First-principles data

We ran rev-vdW-DF2 on CrSBr in Pmmn (external pressure of 6 GPa) and found that its magnetic moment per atom is 1.00 μ_B/atom. When CrSBr (orthorhombic layered van der Waals, Pmmn) at ambient pressure is measured, the saturation moment per atom is 0.9167 μB (single crystal, in a saturating field, magnetization).
When L12 Ni3Ge (in the Ni3Mn lattice) is calculated with LDA, the magnetic moment per atom is 0.00 μ_B/atom.
We ran PBEsol on half-Heusler NiMnSb (external pressure of 15 GPa) and found that its magnetic moment per atom is 1.32 μ_B/atom. Experiment gives NiMnSb (C1b, F-43m) at ambient pressure a saturation moment per atom of 1.34 μB.
When CrNi3Tl2Se4 in P-4m2 (uniaxial strain ε = +1% along [001]) is calculated with PBE, the magnetic moment per atom is 0.22 μ_B/atom.
When MnSe in P63/mmc (+0.5% uniaxial strain along [0001]) is calculated with LDA, the magnetic moment per atom is 0.00 μ_B/atom.
When HFeO2 in Cm is calculated with PBEsol, the magnetic moment per atom is 0.00 μ_B/atom.
When VMn5Co4 in P4/mmm is calculated with PBEsol (remark: doubtful), the magnetic moment per atom is 1.60 μ_B/atom.
When C14 Laves phase TiFe2 in P63/mmc is calculated with r2SCAN (remark: doubtful), the magnetic moment per atom is 1.11 μ_B/atom.
We ran LDA on NiAs-type CrTe (ferromagnetically ordered) and found that its magnetic moment per atom is 1.88 μ_B/atom. Measurements on CrTe (P63/mmc) find a saturation moment per atom of 1.25 μB (0 K).
We ran r2SCAN on TiCoPtAl in Pmmm (-2.4% biaxial strain parallel to (001)) and found that its magnetic moment per atom is 0.33 μ_B/atom.
When ScBiFe2O6 in R3 is calculated with PBE, the magnetic moment per atom is 0.00 μ_B/atom.
When Nb2TiVO8 in Pmmm is calculated with r2SCAN, the magnetic moment per atom is 0.23 μ_B/atom.